{"formula": "trigonal UTa3C2N2", "sg": "P-3m1", "xc": "DFT (r2SCAN)", "max. atomic moment [μ_B]": 1.81, "volume magnetization μ0M [T]": 0.00, "Fermi-level spin polarization magnitude [%]": 0.0, "FM stabilisation energy against the most favourable competing order [meV per magnetic atom]": -21}
{"formula": "trigonal LiVCl3", "sg": "P-31m", "xc": "r²SCAN+U+rVV10", "max. atomic moment [μ_B]": 2.46, "volume magnetization μ0M [T]": 0.00, "FM stabilisation energy against the most favourable competing order [meV per magnetic atom]": -133}
{"formula": "tetragonal NaNi2S2", "sg": "I4/mmm", "xc": "DFT (r2SCAN)", "max. atomic moment [μ_B]": 1.04, "volume magnetization μ0M [T]": 0.00, "Fermi-level spin polarization magnitude [%]": 0.0, "FM stabilisation energy against the most favourable competing order [meV per magnetic atom]": -6}
{"formula": "tetragonal W2Mn4BeB2", "sg": "I4/mcm", "xc": "DFT (r2SCAN)", "max. atomic moment [μ_B]": 2.75, "volume magnetization μ0M [T]": 0.00, "Fermi-level spin polarization magnitude [%]": 0.0, "FM stabilisation energy against the most favourable competing order [meV per magnetic atom]": -127.5}
{"formula": "monoclinic Na2Gd2HgO5", "sg": "P21/m", "xc": "DFT (r2SCAN)", "max. atomic moment [μ_B]": 6.85, "volume magnetization μ0M [T]": 0.00, "FM stabilisation energy against the most favourable competing order [meV per magnetic atom]": -4}
{"formula": "tetragonal K2Ni2CoF9", "sg": "P4/nmm", "xc": "r²SCAN+U", "max. atomic moment [μ_B]": 3.06, "volume magnetization μ0M [T]": 0.00, "FM stabilisation energy against the most favourable competing order [meV per magnetic atom]": -110}
{"formula": "Ti2FeN", "sg": "P63/mmc", "xc": "DFT (r2SCAN)", "max. atomic moment [μ_B]": 2.32, "volume magnetization μ0M [T]": 0.27, "Fermi-level spin polarization magnitude [%]": 2, "FM stabilisation energy against the most favourable competing order [meV per magnetic atom]": 26}
{"formula": "monoclinic K2NiPdF6", "sg": "C2/m", "xc": "r²SCAN+U", "remark": "the magnetic order is undecided", "max. atomic moment [μ_B]": 1.69, "volume magnetization μ0M [T]": 0.08}
{"formula": "rhombohedral Ba4Co2O3(PO4)2", "sg": "R-3m", "xc": "r²SCAN+U", "max. atomic moment [μ_B]": 2.42, "volume magnetization μ0M [T]": 0.00, "FM stabilisation energy against the most favourable competing order [meV per magnetic atom]": -94.5}
{"formula": "monoclinic CaNi(SeO3)2", "sg": "P21/c", "xc": "r²SCAN+U", "remark": "the magnetic order is undecided", "max. atomic moment [μ_B]": 1.73, "volume magnetization μ0M [T]": 0.19, "FM stabilisation energy against the most favourable competing order [meV per magnetic atom]": 0.5}
{"formula": "tetragonal Cu13Ti5Se16", "sg": "I-4", "xc": "r²SCAN+rVV10", "remark": "the magnetic order is undecided", "max. atomic moment [μ_B]": 0.78, "volume magnetization μ0M [T]": 0.02, "FM stabilisation energy against the most favourable competing order [meV per magnetic atom]": 0.0}
{"formula": "monoclinic Fe2O(AsO4)", "sg": "C2/c", "xc": "r²SCAN+U", "max. atomic moment [μ_B]": 3.95, "volume magnetization μ0M [T]": 0.00, "FM stabilisation energy against the most favourable competing order [meV per magnetic atom]": -56}
{"formula": "orthorhombic MgMnGa", "sg": "Imma", "xc": "DFT (r2SCAN)", "max. atomic moment [μ_B]": 3.51, "volume magnetization μ0M [T]": 0.00, "Fermi-level spin polarization magnitude [%]": 0.0, "FM stabilisation energy against the most favourable competing order [meV per magnetic atom]": -20}
{"formula": "tetragonal Rb2IrO4", "sg": "I4/mmm", "xc": "DFT (r2SCAN)", "max. atomic moment [μ_B]": 0.76, "volume magnetization μ0M [T]": 0.24, "Fermi-level spin polarization magnitude [%]": 71, "FM stabilisation energy against the most favourable competing order [meV per magnetic atom]": 0.0}
{"formula": "triclinic Li5Al3V2O10", "sg": "P1", "xc": "r²SCAN+U", "max. atomic moment [μ_B]": 1.50, "volume magnetization μ0M [T]": 0.00, "FM stabilisation energy against the most favourable competing order [meV per magnetic atom]": -1}
{"formula": "orthorhombic Li3Mg2Cr3O8", "sg": "F222", "xc": "DFT (PBEsol)", "max. atomic moment [μ_B]": 2.26, "volume magnetization μ0M [T]": 0.00, "FM stabilisation energy against the most favourable competing order [meV per magnetic atom]": -90}
{"formula": "α-argentic fluoride", "xc": "DFT (r2SCAN)", "max. atomic moment [μ_B]": 0.48, "volume magnetization μ0M [T]": 0.00, "FM stabilisation energy against the most favourable competing order [meV per magnetic atom]": -52.5, "experiment": "ordered moment = 0.7 μB (powder, for Ag, neutron diffraction)"}
{"formula": "triclinic MgNiF5", "sg": "P-1", "xc": "r²SCAN+U", "max. atomic moment [μ_B]": 1.73, "volume magnetization μ0M [T]": 0.12, "FM stabilisation energy against the most favourable competing order [meV per magnetic atom]": 0.0}
{"formula": "tetragonal EuIr4Si3", "sg": "P4/mmm", "xc": "DFT (PBE)", "max. atomic moment [μ_B]": 6.56, "volume magnetization μ0M [T]": 0.00, "Fermi-level spin polarization magnitude [%]": 0.0, "FM stabilisation energy against the most favourable competing order [meV per magnetic atom]": -6}
{"formula": "YMn2B2", "sg": "I4/mmm", "xc": "DFT (PBE)", "max. atomic moment [μ_B]": 1.43, "volume magnetization μ0M [T]": 0.00, "Fermi-level spin polarization magnitude [%]": 0.0, "FM stabilisation energy against the most favourable competing order [meV per magnetic atom]": -12}
{"formula": "monoclinic K2Cu3O6", "sg": "C2/m", "xc": "DFT (r2SCAN)", "max. atomic moment [μ_B]": 0.11, "volume magnetization μ0M [T]": 0.07, "Fermi-level spin polarization magnitude [%]": 100, "FM stabilisation energy against the most favourable competing order [meV per magnetic atom]": 21}
{"formula": "rhombohedral KCaCrF6", "sg": "R3", "xc": "r²SCAN+U", "remark": "the magnetic order is undecided", "max. atomic moment [μ_B]": 2.41, "volume magnetization μ0M [T]": 0.00, "FM stabilisation energy against the most favourable competing order [meV per magnetic atom]": 0.0}
{"formula": "hexagonal Mn2RhBe3", "sg": "P63/mmc", "xc": "DFT (r2SCAN)", "max. atomic moment [μ_B]": 3.60, "volume magnetization μ0M [T]": 0.00, "Fermi-level spin polarization magnitude [%]": 0.0, "FM stabilisation energy against the most favourable competing order [meV per magnetic atom]": -234}
{"formula": "cubic elemental bromine", "sg": "Pm-3n", "xc": "r²SCAN+D3", "max. atomic moment [μ_B]": 0.25, "volume magnetization μ0M [T]": 0.12, "Fermi-level spin polarization magnitude [%]": 75, "FM stabilisation energy against the most favourable competing order [meV per magnetic atom]": 9}
{"formula": "triclinic Na2CuAuBr6", "sg": "P1", "xc": "r²SCAN+rVV10", "max. atomic moment [μ_B]": 0.42, "volume magnetization μ0M [T]": 0.00}
{"formula": "Cs4FeS2I2", "sg": "Cmmm", "xc": "r²SCAN+rVV10", "max. atomic moment [μ_B]": 2.99, "volume magnetization μ0M [T]": 0.00, "FM stabilisation energy against the most favourable competing order [meV per magnetic atom]": -374}
{"formula": "cubic Ba2MgCoO6", "sg": "Fm-3m", "xc": "DFT (r2SCAN)", "max. atomic moment [μ_B]": 1.47, "volume magnetization μ0M [T]": 0.28, "FM stabilisation energy against the most favourable competing order [meV per magnetic atom]": 68}
{"formula": "triclinic Ba5PdSn4", "sg": "P-1", "xc": "DFT (r2SCAN)", "max. atomic moment [μ_B]": 0.02, "volume magnetization μ0M [T]": 0.01, "Fermi-level spin polarization magnitude [%]": 1}
{"formula": "rhombohedral Ag2RuTaO6", "sg": "R-3", "xc": "hybrid DFT (HSE06)", "max. atomic moment [μ_B]": 1.53, "volume magnetization μ0M [T]": 0.00, "FM stabilisation energy against the most favourable competing order [meV per magnetic atom]": -92}
{"formula": "YCoGa", "sg": "Pnma", "xc": "DFT (r2SCAN)", "max. atomic moment [μ_B]": 1.48, "volume magnetization μ0M [T]": 0.00, "Fermi-level spin polarization magnitude [%]": 0.0, "FM stabilisation energy against the most favourable competing order [meV per magnetic atom]": -90}
{"formula": "SrEuZr2O6", "sg": "R32", "xc": "r²SCAN+rVV10", "max. atomic moment [μ_B]": 6.70, "volume magnetization μ0M [T]": 0.59, "FM stabilisation energy against the most favourable competing order [meV per magnetic atom]": 2}
{"formula": "tetragonal GdSeF", "sg": "P4/nmm", "xc": "DFT (PBE)", "max. atomic moment [μ_B]": 6.85, "volume magnetization μ0M [T]": 0.00, "FM stabilisation energy against the most favourable competing order [meV per magnetic atom]": -1}